First-principles data

GGA-PBEsol run on CuInSiSe4 (space group I-4) finished: elastic-constant Debye temperature T_D = 225.3 K
PET-OMat-S (machine-learned potential) run on LaInSe2 (space group Pmn21) (remark: without LO-TO splitting) finished: highest optical phonon frequency at Γ = 186 cm-1
mBEEF run on Cs2Rb2OBr2 (space group I4/mmm) finished: theoretical energy gap = 1.33 eV
HSE run on CdCu6In (space group P-6m2) finished: lowest optical-branch frequency at the BZ center (negative for an imaginary mode) = 69.14 cm-1
r²SCAN run on NbSbS (space group Immm) finished: ΔE_f = -0.48 eV atom⁻¹
WC run on HfZrSe2Te2 (space group P-3m1) finished: theoretical energy gap = 0.00 eV
PET-OMat-S (machine-learned potential) run on Ca2YS3 (space group P-3m1) (remark: without LO-TO splitting) finished: highest optical phonon frequency at Γ = 296 cm-1
PBEsol+DMFT run on Sc2TiN3 (space group I4/mmm) finished: maximum long-time d-shell magnetic moment in the paramagnetic phase = 0.071 μB, highest instantaneous on-site magnetic moment of the d electrons = 1.376 μB, mass enhancement m*/m = 1.112
GGA-PBEsol run on CaIn2SnO6 (space group R3), external pressure of 12 GPa finished: theoretical energy gap = 2.13 eV
r²SCAN run on La3Tl3S3TeSe2 (space group Cm), +3.6% shear strain between [100] and [010] finished: elastic strain energy = 2.998 meV atom⁻¹, shear stress = 0.835 GPa
HSE run on In4Al3P6Sb (space group Cm), sheared by +1.5% between the [001] and [010] axes finished: lowest optical-branch frequency at the BZ center (negative for an imaginary mode) = 56.75 cm-1
EAM (force field) run on WTaAl10 (space group P312) finished: lowest optical-branch frequency at the BZ center (negative for an imaginary mode) = 35.98 cm-1
MACE-MPA-0 (machine-learned potential) run on ordered Sn0.375Si0.625 (space group R3m), external pressure of 8 GPa finished: lowest optical-branch frequency at the BZ center (negative for an imaginary mode) = 43.89 cm-1
GGA-PBEsol run on ScInS2 (space group R3m) finished: volume per atom = 21.6 Å^3/atom
r²SCAN run on Ti2SnGeO8 (space group Cmmm) finished: transverse acoustic velocity v_T in polycrystalline form = 4.703 km s⁻¹, elastic-constant Debye temperature T_D = 709.9 K
r²SCAN run on InGaAl2N4 (space group I-42m), (001) biaxial strain, ε_∥ = +2.4%, ε_⊥ = 0 finished: lowest optical-branch frequency at the BZ center (negative for an imaginary mode) = 173.2 cm-1
SG4 run on Ca2Au2AsP (space group P3m1), sheared by +5.4% between the [0001] and [11-20] axes (remark: without LO-TO splitting) finished: highest optical phonon frequency at Γ = 231 cm-1
r²SCAN0 run on Ga2S2Te (space group I4_1md) finished: theoretical lowest direct band-gap energy E_dir = 4.142 eV
GGA-PBEsol run on Y2Fe4Si3Ge (space group Amm2), +2.4% biaxial strain parallel to (001) finished: mean density of states in a window of roughly ±0.2 eV centred on E_F = 0.795 states/eV per atom, elastic strain energy = 12.45 meV atom⁻¹, average in-plane stress (tensile positive) = 5.916 GPa
MACE-MPA-0 (machine-learned potential) run on In2Hf2O7 (space group C2/m) finished: volume per atom = 15.6 Å^3/atom
PET-OMAD-S (machine-learned potential) run on ScBiO3 (space group Cc), +1.5% biaxial strain parallel to (001) finished: volume per atom = 13.7 Å^3/atom [expt.: unstrained ScBiO3 (C2): volume 13.73 Å³/atom (diffraction)]
GGA-PBEsol run on WHfNbO6 (space group P1) finished: theoretical density = 4.606 g/cc, mean distance to the closest neighbouring atom = 1.878 Å, lattice parameter along the a axis = 5.436 Å, lattice constant b = 5.628 Å, lattice parameter c = 7.061 Å, avg. NN distance at the Nb site (4 neighbors) = 1.876 Å
GGA-PBEsol run on MoAu3 (space group P6_3/mmc) finished: elastic stiffness constant C33 = 368.4 GPa, elastic stiffness constant C44 = 67.51 GPa, isotropic Poisson ratio (VRH) = 0.385, aggregate compressional wave velocity V_P = 3.931 km s⁻¹, transverse acoustic velocity v_T in polycrystalline form = 1.701 km s⁻¹, elastic-constant Debye temperature T_D = 224.0 K
DFT-LDA run on PtN2O2 (space group R-3m) (remark: doubtful: it relaxed to a cell whose proportions differ from the given one's by over 8%) finished: volume per atom = 12.7 Å^3/atom
B1WC run on ScInSe2 (space group P6_3/mmc), (0001) biaxial strain, ε_∥ = +2%, ε_⊥ = 0 finished: theoretical energy gap = 0.74 eV
GGA-PBEsol run on TiIrBi (space group F-43m), external pressure of 2 GPa finished: theoretical energy gap = 0.80 eV
GGA-PBEsol run on LuRhPtAu (space group Pmmm) finished: lowest optical-branch frequency at the BZ center (negative for an imaginary mode) = 99.84 cm-1
GGA-PBEsol run on L12 VIr3 finished: volume per atom = 13.7 Å^3/atom [expt.: volume 13.83 Å³/atom (diffraction)]
HSE03 run on ordered Cd0.25Hg0.75Se (space group Pm-3m) finished: volume per atom = 23.5 Å^3/atom
r²SCAN run on ZrSc2Pt3Pd3In3 (space group Imm2), +1% biaxial strain parallel to (100) finished: mean density of states in a window of roughly ±0.4 eV centred on E_F = 0.490 states/eV per atom, elastic strain energy = 2.393 meV atom⁻¹, average in-plane stress (tensile positive) = 2.110 GPa
GGA-PBEsol run on PbGe3 (space group P-4m2) finished: elastic stiffness constant C33 = 77.75 GPa, elastic stiffness constant C44 = 35.52 GPa, isotropic Poisson ratio (VRH) = 0.276, aggregate compressional wave velocity V_P = 3.663 km s⁻¹, transverse acoustic velocity v_T in polycrystalline form = 2.038 km s⁻¹, elastic-constant Debye temperature T_D = 225.2 K
TPSS run on AuAl (space group Pnma) finished: mean density of states in a window of roughly ±0.2 eV centred on E_F = 0.232 states/eV per atom